DFT results

1. GaNbWS5 [P3, no. 143]: r²SCAN+rVV10 calculated direct band gap 0.63 eV
2. GaAlO3 [R3c, no. 161]: DFT-HSE06 calculated direct band gap 5.97 eV [experimental value: GaAlO3 (alloy, R-3c): band gap = 6.45 eV (film, XPS energy-loss onset)]
3. TiSnWO7 [R-3m, no. 166]: r²SCAN+rVV10 calculated direct band gap 2.42 eV
4. Y2PtO5 [C2/c, no. 15]: DFT-r2SCAN calculated direct band gap 2.22 eV
5. CsBa2Be2(BC4O12)(CO3)2 [I-42d, no. 122]: DFT-HSE06 calculated direct band gap 6.73 eV, ρ_calc 3.31 g/cm^3, energy relative to competing phases 26 meV per atom
6. Tl2CuFeGa2Te6 [P-4m2, no. 115]: DFT-HSE06 calculated direct band gap 0.57 eV
7. SbI2Cl [P21, no. 4]: DFT-HSE06 calculated direct band gap 2.74 eV
8. chromium dichloride [Pnnm, no. 58]: DFT-HSE06 calculated direct band gap 3.52 eV
9. ZnO [P6222]: DFT-HSE06 calculated direct band gap 2.50 eV [experimental value: ZnO (wurtzite, P63mc): band gap = 3.37 eV (bulk)]
10. SrTcO3 [C2/m, no. 12]: DFT-HSE06 calculated direct band gap 1.58 eV
11. pyrochlore cadmium pyroantimonate: DFT-HSE06 calculated direct band gap 2.33 eV, calculated Eg (with SOC) 2.21 eV
12. Mo2Se5 [P1, no. 1]: r²SCAN+rVV10 calculated direct band gap 1.31 eV